DFT results

At the r2SCAN+D3(BJ) level, Mo3ReS6Te2 (space group No. 44) ((010) biaxial strain, ε = +0.75%) shows a volume per atom of 19.8 Å3/atom. At the EAM (force field) level, Ni5Cu (space group No. 187) shows a volume per atom of 11.2 Å3/atom. In the lab, VRh (P4/mmm) shows a volume of 13.58 Å³/atom (diffraction). At the MACE-MPA-0 (machine-learned potential) level, VRh (space group No. 65) shows a volume per atom of 13.6 Å3/atom. At the PET-OMat-S (machine-learned potential) level, RbPbRhF6 (space group No. 216) (under 4 GPa) shows a volume per atom of 14.4 Å3/atom. Measurements on unstrained ZrTiSe4 (P2/m) find a volume of 23.13 Å³/atom (diffraction). At the rVV10 level, ZrTiSe4 (space group P2/m) (-1% uniaxial strain along [010]) shows a volume per atom of 24.2 Å3/atom. According to DFT (PBEsol), Pt3Pd2Cu (space group No. 164) has a volume per atom of 14.3 Å3/atom. At the DFT (PBEsol) level, UFeGa (space group No. 189) shows a volume per atom of 15.6 Å3/atom. Experimentally, K2CuC2O6 (Fdd2) has a volume of 14.11 Å³/atom (diffraction). According to r2SCAN meta-GGA, K2CuC2O6 (space group Fdd2) has a volume per atom of 14.0 Å3/atom.